[GGA-PBEsol] rock salt NaBr in #225 (remark: without LO-TO splitting): top zone-centre optical mode = 137 cm^-1; vs experiment: NaBr (Fm-3m): highest zone-centre phonon 135 cm⁻¹ (film, far-infrared transmission)
[GGA-PBEsol] BaHg in Pm-3m (remark: without LO-TO splitting): top zone-centre optical mode = 75 cm^-1
[PET-OMAD-S (machine-learned potential)] BaAgAs in P63/mmc (remark: without LO-TO splitting): top zone-centre optical mode = 167 cm^-1
[GGA-PBEsol] Heusler Ga2IrLi, at 9 gigapascals (remark: without LO-TO splitting): top zone-centre optical mode = 417 cm^-1
[GGA-PBEsol] delta′-NbN, under biaxial strain of +2% in the (0001) plane (remark: without LO-TO splitting): top zone-centre optical mode = 644 cm^-1
[Buckingham (force field)] anatase TiO2 in #141, at 1.5 gigapascals (remark: without LO-TO splitting): top zone-centre optical mode = 837 cm^-1; vs experiment: TiO2 (anatase, I41/amd) at ambient pressure: highest zone-centre phonon 639 cm⁻¹ (powder, Raman)
[r2SCAN meta-GGA] ordered Zr0.75Hf0.25N in #65 (remark: without LO-TO splitting): top zone-centre optical mode = 508 cm^-1
[SevenNet-0 (machine-learned potential)] MoWNSi in #25 (remark: without LO-TO splitting): top zone-centre optical mode = 416 cm^-1